First-principles data

Q: What does GGA-PBEsol give for CaCu5-type Ir5Th?
A: The formation energy per atom is -0.37 eV atom⁻¹.

Q: What does SevenNet-0 (machine-learned potential) give for Te2Zr (No. 64) (remark: doubtful: it includes the strain energy of another functional's geometry)?
A: The formation energy per atom is -0.90 eV atom⁻¹.
As measured, Te2Zr (P-3m1) has a formation enthalpy of -294.1 kJ/mol, or -1.016 eV/atom (powder, 298.15 K, fluorine combustion calorimetry).

Task: estimate the PET-OMat-S (machine-learned potential) result for HgS2SeZn2 (No. 156).
Answer: formation energy per atom -0.53 eV atom⁻¹

Q: What does GGA-PBEsol give for CSiTaZr (No. 160)?
A: The formation energy per atom is -0.61 eV atom⁻¹.

Task: estimate the WC result for TiTa4Ru5 (P4/mmm) (remark: doubtful: it includes the strain energy of another functional's geometry).
Answer: formation energy per atom -0.38 eV atom⁻¹

Q: What does GGA-PBEsol give for SnSiO4 (Pnc2)?
A: The formation energy per atom is -2.17 eV atom⁻¹.

Q: What does PET-OMAD-S (machine-learned potential) give for SnPbGe2 (P-4m2)?
A: The formation energy per atom is 0.16 eV atom⁻¹.

Q: What does GGA-PBE give for CoRuGeSi (Pm)?
A: The formation energy per atom is -0.34 eV atom⁻¹.

Task: estimate the r2SCAN+D3(BJ) result for GeSSe3Sn (No. 156).
Answer: formation energy per atom -0.32 eV atom⁻¹

Q: What does r²SCAN give for antiperovskite Cr3GaN (remark: doubtful: it includes the strain energy of another functional's geometry)?
A: The formation energy per atom is -0.11 eV atom⁻¹.

Q: What does r2SCAN+rVV10 give for Si4Ti3W (No. 47)?
A: The formation energy per atom is -0.38 eV atom⁻¹.

Q: What does DFT-LDA give for Ga2SeTe2 (No. 12)?
A: The formation energy per atom is -0.20 eV atom⁻¹.